Computed values

[r²SCAN+D3(BJ)] PtAgCu2 (space group I4/mmm): ρλ perpendicular to the c-axis = 12.22 10⁻¹⁶ Ω m², (ρλ)_c = 8.668 10⁻¹⁶ Ω m²
[AM05] monoclinic Co1 Cu2 Fe2 (space group P2/m): net magnetic moment μ = 1.3 μB per atom
[HSE] triclinic Ag1 Cd1 Cu1 S1 Sn1 Te3 (space group P1): directionally averaged hole effective mass (harmonic mean) = 0.228 m0, mixing energy relative to Ag₂CdSnSTe₃ and Cu₂CdSnSTe₃ in the Cm structure = -0.204 meV per atom
[GGA-PBEsol] orthorhombic Pt5 V1 (space group Cmmm): min. optical phonon freq. at Γ (imag. as negative) = 97.51 cm⁻¹
[r²SCAN+D3(BJ)-ATM] Ta2RhSi2 (space group P4/mbm): formation energy = -0.7 eV/atom
[HSE06+D3(BJ)] orthorhombic S4 V1 W1 (space group Amm2), lattice fixed to that of NbWS₄ (remark: doubtful): min. optical phonon freq. at Γ (imag. as negative) = 40.41 cm⁻¹
[r²SCAN+D3(BJ)] trigonal Al1 P1 S1 Si1 (space group P3m1): unit-cell edge length a = 3.544 Å, lattice parameter c = 7.765 Å, mass density = 2.322 g/cm³, mean NN distance = 2.280 Å
[HSEsol] TiN (space group P63/mmc), started as wurtzite: density of states N(E) averaged over approximately EF ± 0.2 eV = 0.387 states/eV per atom, mean magnitude of the group velocity on the Fermi surface = 6.065 10⁵ m/s
[PBEsol+D3(BJ)-ATM] B3 magnesium telluride, under uniaxial strain of +2% in the [001] direction, other dimensions fixed (remark: without LO-TO splitting): highest Γ-point phonon frequency = 245 cm⁻¹; vs measured: unstrained MgTe (phase not stated): zone-centre TO phonon = 235 cm⁻¹ (300 K, Raman spectroscopy)
[SOGGA11-X] tetragonal Mo1 S4 Sn1 (space group I4̄) (remark: doubtful): computed electronic band gap = 1.1 eV
[SevenNet-0 (machine-learned potential)] Sn2Si2Ge (space group Cm): formation energy = 0.1 eV/atom
[r²SCAN] monoclinic O3 Sn1 Ti1 (space group P2₁/m), lattice fixed to that of PbTiO₃: computed electronic band gap = 2.3 eV; vs measured: unstrained O3 Sn1 Ti1 (R-3): band gap = 1.82 eV (powder, diffuse reflectance)
[LDA] orthorhombic ordered K₀.₅Rb₁.₅PdH₂ (space group Amm2): directionally averaged hole effective mass (harmonic mean) = 1.689 m0
[r²SCAN] trigonal ordered Hg₀.₁₂₅Zn₀.₈₇₅S (space group P3m1): V/N = 20 Å^3/atom
[PET-MAD-S 1.6 (machine-learned potential)] trigonal Mg1 S5 Se1 Zn5 (space group P3m1): min. optical phonon freq. at Γ (imag. as negative) = 36.03 cm⁻¹, orientation-averaged phonon thermal conductivity at room temperature = 13.61 W/m·K, κL perpendicular to c at room temperature = 14.96 W/m·K, κL along the c axis at room temperature = 10.91 W/m·K, Tr(κL)/3 at room temperature with zero isotopic mass variance = 14.20 W/m·K
[r²SCAN+rVV10] hexagonal magnesium silicide (space group P6₃/mmc): V/N = 19 Å^3/atom; vs measured: Mg2Si (Fm-3m): volume = 21.34 Å³/atom (diffraction)
[r²SCAN] MgZr3P (space group Pm-3m): mass density = 4.618 g/cm³, mean NN distance = 2.658 Å, unit-cell edge length a = 4.909 Å, average of the 6 shortest interatomic distances from the P site = 2.454 Å
[revTPSS] Cs2InP (space group Amm2): V/N = 42 Å^3/atom
[PET-OMAD-S (machine-learned potential)] orthorhombic C6 Si5 Sn1 (space group C222): V/N = 11 Å^3/atom
[GGA-PBEsol] cubic Cl1 La1 Se1 (space group F4̄3m): min. optical phonon freq. at Γ (imag. as negative) = 135.5 cm⁻¹, average high-frequency dielectric constant = 5.863, strong optical absorption onset E_onset at 10 μm⁻¹ = 3.261 eV, R(589 nm) = 21.92 %, RI at 589 nm = 2.761, absorption index k at 589 nm = 0.000
[GGA-PBEsol] monoclinic Ga3 Si1 Y4 (space group Cm) (remark: doubtful: it relaxed to a cell whose proportions differ from the given one's by over 8%): V/N = 23 Å^3/atom
[RPA@r²SCAN] rhombohedral Ir1 Rb1 S2 (space group R3m): formation energy = -0.9 eV/atom
[HSE] tetragonal Al4 In1 Pt1 Y1 (space group P4/mmm) (remark: doubtful: it includes the strain energy of another functional's geometry): formation energy = -0.7 eV/atom
[r²SCAN] tetragonal Mg1 Si1 Zr2 (space group P4/mmm), lattice fixed to that of MgZr₂Ga: ρλ perpendicular to the c-axis = 9.860 10⁻¹⁶ Ω m², (ρλ)_c = 11.27 10⁻¹⁶ Ω m²